Calculations on tetragonal CdCu8 (I4/mmm) with MS-B86bl yield an electronic DOS in a window of about ±0.2 eV centered on the Fermi energy of 0.300 states/eV per atom.

Calculations on C4H5BrClN3 (P-1) (at 1.5 GPa) with DFT-LDA (remark: doubtful) yield an electron band mass of 3.88 mₑ.

Calculations on Ta4NbC4 (I4/m) with OFR2 (remark: doubtful: it includes the strain energy of another functional's geometry) yield a formation enthalpy of -0.72 eV/atom.

With PBEsol+SOC, we obtain for tetragonal LaFe4Al8 (I4/mmm) (at 5 GPa) a net magnetization of 0.43 μB per atom.

Calculations on orthorhombic Mn5Hg (Cmmm) with DFT (PBEsol) yield an incompressibility of 184 GPa.

Calculations on rhombohedral Ti2Ta2Ru2Co3Ni3 (R3m) with r2SCAN+rVV10 yield an electronic DOS in a window of about ±0.4 eV centered on the Fermi energy of 1.257 states/eV per atom.

Calculations on Cd2HgZn2Te5 (R3m) (R3m order with 10% unlike pairs) with Stillinger-Weber (force field) yield a relative energy vs. the R3m ordering with 20% heteroatomic pairs of 0.009 meV per atom.

When N2 (Pa-3) is measured, the optical gap is 8.5 eV (film, 6 K, VUV absorption). With r2SCAN+D3(BJ), we obtain for triclinic elemental nitrogen (P-1) (+1.5% uniaxial strain along [010], other dimensions held) a calculated E_g of 7.36 eV.

With DFT (PBEsol), we obtain for tetragonal ordered Ba1.5Ca0.5Ag2SeTeF2 (I4mm) (+1.6% biaxial strain in the (001) plane) a strain energy of 1.887 meV per atom and a mean in-plane stress (negative in compression) of 0.832 GPa.

With SevenNet-l3i5+D3(BJ) (machine-learned potential), we obtain for rhombohedral Sb8S9 (R-3m) a lowest q = 0 optical phonon frequency ν_opt (minus sign if imaginary) of 23.68 cm⁻¹.

Calculations on hexagonal BaLi2Si (P63/mmc) with LDA (VWN) yield an electronic DOS in a window of about ±0.2 eV centered on the Fermi energy of 0.290 states/eV per atom.

Measurements on Ag3PS4 (Pmn21) find an optical gap of 2.43 eV (at room temperature, by diffuse reflectance). With r2SCAN meta-GGA, we obtain for tetragonal silver tetrathiophosphate (I-42m) a calculated E_g of 1.42 eV.

Calculations on monoclinic BaGe2O3 (C2/c) (at 2 GPa) with r2SCAN meta-GGA yield a calculated lowest direct bandgap of 2.205 eV.

Calculations on tetragonal ordered K0.5Li0.5Sn2Cl5 (I422) with MACE-MPA-0 (machine-learned potential) yield a mean atomic volume of 29.0 Å^3/atom.

With HSE06 hybrid DFT, we obtain for Hf3B2N (P-3m1) a calculated E_g of 0.00 eV.

Calculations on rhombohedral W2CoNiSi2 (R-3m) with DFT (PBEsol) yield a mean atomic volume of 14.4 Å^3/atom.

With DFT (PBEsol), we obtain for cubic MnAu2Ga (Fm-3m) a lowest q = 0 optical phonon frequency ν_opt (minus sign if imaginary) of 84.83 cm⁻¹.

Calculations on rhombohedral SrMg2P2O8 (R-3) with AM05 yield an electron band mass of 0.44 mₑ.

With HSE06 hybrid DFT, we obtain for Nb2W3 (R-3m) a calculated E_g of 0.00 eV.

With DFT-LDA, we obtain for Mo8Ni (I4/mmm) a calculated E_g of 0.00 eV.

With r2SCAN meta-GGA, we obtain for Pb4CdTe5 (P-6m2) a mean atomic volume of 41.2 Å^3/atom.

Calculations on rhombohedral AlB4Sb3As2 (R3m) with PET-MAD-S 1.6 (machine-learned potential) yield a Hill shear modulus of 58.89 GPa, a Hill Young's modulus E_H of 145.7 GPa, an elastic constant C11 of 163.6 GPa, an elastic constant C12 of 37.57 GPa, an elastic constant C13 of 57.98 GPa and an elastic constant C33 of 208.8 GPa.

Calculations on trigonal discandium carbide (P-3m1) (-0.75% biaxial strain in the (0001) plane) with r2SCAN+rVV10 yield a mean atomic volume of 17.6 Å^3/atom.

With r2SCAN meta-GGA, we obtain for tetragonal IrRhIn4 (P4/mmm) a mean atomic volume of 21.3 Å^3/atom.

Calculations on BaSr3Pt4Te4 (C2/m) (+1% uniaxial strain along [010]) with HSE06 hybrid DFT yield a calculated E_g of 0.00 eV.

Calculations on Ni3Al5 (C2/m) (+3% biaxial strain in the (001) plane, other dimensions held) with PET-OMat-S (machine-learned potential) yield a strain energy of 14.83 meV per atom and a mean in-plane stress (negative in compression) of 5.370 GPa.

Calculations on cubic Sr3MgO (Pm-3m) with PET-OMat-S (machine-learned potential) yield an incompressibility of 32 GPa.

Calculations on Ca2TeCl2 (P-3m1) with r2SCAN+D3(BJ) yield a Hill shear modulus of 18.50 GPa, a Hill Young's modulus E_H of 48.33 GPa, an elastic constant C11 of 65.64 GPa, an elastic constant C12 of 30.33 GPa and an elastic constant C13 of 36.03 GPa.

Experimentally, LaScO3 (Pnma) has a band gap of 6.0 eV (onset of optical conductivity). Calculations on orthorhombic lanthanum scandium oxide (Imma) with r2SCAN meta-GGA yield a calculated lowest direct bandgap of 4.546 eV.

With PET-MAD-S 1.6 (machine-learned potential), we obtain for HfWZr2C4 (R-3m) an incompressibility of 234 GPa.

Calculations on tetragonal Ta12FeOs3 (I4/mmm) with MACE-MPA-0 (machine-learned potential) (remark: without LO-TO splitting) yield a highest phonon wavenumber at q = 0 (without LO–TO splitting) of 197 cm⁻¹.

Calculations on hexagonal TiCrIr6 (P-6m2) with SevenNet-0 (machine-learned potential) yield a lowest q = 0 optical phonon frequency ν_opt (minus sign if imaginary) of 47.05 cm⁻¹.